Q: What does PET-OMat-S (machine-learned potential) give for HfZrTaN₃ (P2₁/m, monoclinic) (remark: without LO-TO splitting)?
A: The ω_max(Γ) is 537 1/cm.

Q: What does PBEsol give for ErNi₄Ag (F-43m, cubic) ((001) plane strained biaxially by -1%)?
A: The cell volume per atom is 13.3 Å³ per atom.

Task: estimate the PET-OMAD-S (machine-learned potential) result for Mg₂GeZnS₄ (P4mm, tetragonal).
Answer: cell volume per atom 17.4 Å³ per atom

Q: What does MACE-MPA-0 (machine-learned potential) give for Cu2NiSn (F-43m)?
A: The cell volume per atom is 13.8 Å³ per atom.
Experiment gives Cu2NiSn (Fm-3m) a volume of 13.26 Å³/atom (diffraction).

Q: What does HSE06@PBE give for a sheet of SnSe (-1% biaxial strain in its plane)?
A: The computed energy gap is 1.06 eV.

Q: What does PET-OMat-S+D3(BJ) (machine-learned potential) give for ordered ZnS₀.₆₂₅Se₀.₃₇₅ (P3m1, trigonal) ((0001) plane strained biaxially by +1%)?
A: The cell volume per atom is 20.9 Å³ per atom.

Task: estimate the vdW-DF2 result for Zn₃Sb₂O₈ (C2/c, monoclinic).
Answer: computed energy gap 1.49 eV

Q: What does MACE-MPA-0 (machine-learned potential) give for ZrTa₈AlC₆ (P-6m2, hexagonal)?
A: The wavenumber of the lowest-lying optical phonon at the Brillouin zone centre (negative if imaginary) is 27.50 1/cm.

Task: estimate the PBEsol result for NaLaSn₂O₆ (I-42m, tetragonal).
Answer: lattice constant a 5.603 angstrom, unit-cell parameter c 8.202 angstrom, D_calc 6.390 g cm⁻³ and nearest-neighbor distance averaged over all atoms 2.143 angstrom

Q: What does r2SCAN give for AlBN₂ (P3m1, trigonal)?
A: The directional harmonic mean hole mass ⟨1/m_h*⟩⁻¹ is 0.786 m0.

Q: What does r2SCAN give for Cu₂Al₃ (P-3m1, trigonal) ((0001)-plane biaxial strain: +1.6%, cell clamped out of plane)?
A: The wavenumber of the lowest-lying optical phonon at the Brillouin zone centre (negative if imaginary) is 115.1 1/cm.

Q: What does PBEsol give for GaAl₆P₇ (R3m, rhombohedral) (uniaxial [1-100] strain of +2%)?
A: The strain energy is 3.134 meV per atom and the uniaxial stress (tension positive) is 2.499 GPa.

Task: estimate the PBE result for NbN (Fm-3m).
Answer: elastic modulus C44 84.20 GPa, Poisson's ratio (Hill) 0.309, aggregate compressional wave velocity V_P 7.710 km/s, aggregate shear-wave velocity V_S 4.051 km/s and elastic Debye temperature θ_D 610.4 K
Experimentally, it has a C44 of 117 GPa (295 K, neutron scattering), a Poisson's ratio of 0.26 (sound velocity) and a Debye temperature of 363 K (calorimetric, heat capacity). Experimentally, NbN (hexagonal epsilon-NbN, P63/mmc) has a longitudinal speed of sound of 8.77 km/s (ceramic, 300 K, ultrasonic interferometry) and a transverse speed of sound of 4.91 km/s (ceramic, 300 K, ultrasonic interferometry).

Q: What does PBEsol give for a two-dimensional structure of VNi₃Te₈ (remark: not the ground state)?
A: The total magnetic moment per atom is 0.07 μB per atom.

Q: What does revPBE give for Ru₇Co (Pmmm, orthorhombic)?
A: The total magnetic moment per atom is 0.15 μB per atom.

Task: estimate the SevenNet-l3i5 (machine-learned potential) result for SrCdBiF (P4/nmm) (remark: doubtful: it relaxed to a cell whose proportions differ from the given one's by over 8%).
Answer: cell volume per atom 26.0 Å³ per atom

Task: estimate the PBEsol result for a two-dimensional structure of CdI₂ (strained +2% along both in-plane axes).
Answer: CBM depth below vacuum 3.92 eV

Task: estimate the LDA result for ordered Sc₀.₈In₀.₂N (R-3m, rhombohedral) ((0001) plane strained biaxially by +3%).
Answer: electron effective mass m* 0.40 m0

Q: What does r2SCAN give for tetragonal Ruddlesden-Popper Sr3Hf2O7 (I4/mmm) (at 1.5 GPa)?
A: The lattice constant a is 4.082 angstrom, the unit-cell parameter c is 20.83 angstrom, the D_calc is 7.002 g cm⁻³ and the nearest-neighbor distance averaged over all atoms is 2.177 angstrom.

Task: estimate the PBEsol result for ordered In₀.₅Al₀.₅YN₂ (P3m1, trigonal).
Answer: wavenumber of the lowest-lying optical phonon at the Brillouin zone centre (negative if imaginary) 66.34 1/cm

Task: estimate the PBEsol result for YAl₅N₆ (P3m1, trigonal).
Answer: cell volume per atom 11.5 Å³ per atom

Task: estimate the MACE-MPA-0 (machine-learned potential) result for ZnAl₂GeO₆ (P-6m2, hexagonal).
Answer: ΔH_f -2.11 eV/atom

Q: What does MACE-MPA-0 (machine-learned potential) give for B₂AlAsSb₂ (P3m1, trigonal)?
A: The cell volume per atom is 20.1 Å³ per atom.

Task: estimate the SevenNet-0 (machine-learned potential) result for 2H-BaMnO3 (P63/mmc) (+2% biaxial strain in the (10-10) plane, other dimensions held) (remark: not the ground state).
Answer: strain energy 6.769 meV per atom and average in-plane stress (σ_xx + σ_yy)/2 (tensile > 0) 3.563 GPa